Formula & Symmetry & Case & Method & Result & measured \\
\hline
orthorhombic B6N5P & Pmm2 & neutral boron vacancy (V_B) (site 2 of 4), 48-site supercell & vdW-DF3-opt2 & calculated widest gap near the Fermi level 0.468 eV; calculated gap between filled and empty levels 0.000 eV & - \\
triclinic Gd2Ge2O7 & P1 & - & HSE06 hybrid DFT & calculated widest gap near the Fermi level 5.451 eV; calculated gap between filled and empty levels 5.451 eV; largest spin moment on one atom 6.941 μB & - \\
monoclinic NaAgV2O4F4 & P2/c & neutral silver vacancy (Vac_Ag), 48-site supercell & DD-RSH-CAM & calculated widest gap near the Fermi level 2.737 eV; calculated gap between filled and empty levels 0.893 eV; net spin moment of the cell 1 μB; largest spin moment on one atom 0.341 μB & - \\
tetragonal Hg2GeSiP4 & I-4 & - & HSE06 hybrid DFT & calculated widest gap near the Fermi level 1.440 eV; calculated gap between filled and empty levels 1.440 eV & - \\
RbMgBiCl6 & P312 & - & r2SCAN meta-GGA & calculated widest gap near the Fermi level 4.404 eV; calculated gap between filled and empty levels 4.404 eV & - \\
WZ InP & - & - & revPBE0 & calculated widest gap near the Fermi level 2.343 eV; calculated gap between filled and empty levels 2.343 eV & InP (P63mc): band gap = 1.42 eV (nanostructure, 300 K, photoluminescence) \\
rhombohedral KNa2SbCl6 & R3 & rubidium incorporated on the sodium sublattice (Rb_Na) (site 1 of 2), 1 of 8 replaced & HISS & calculated widest gap near the Fermi level 4.930 eV; calculated gap between filled and empty levels 4.930 eV & - \\
LiCuAl2Se4 & I-42m & - & r2SCAN meta-GGA & calculated widest gap near the Fermi level 1.875 eV; calculated gap between filled and empty levels 1.875 eV & - \\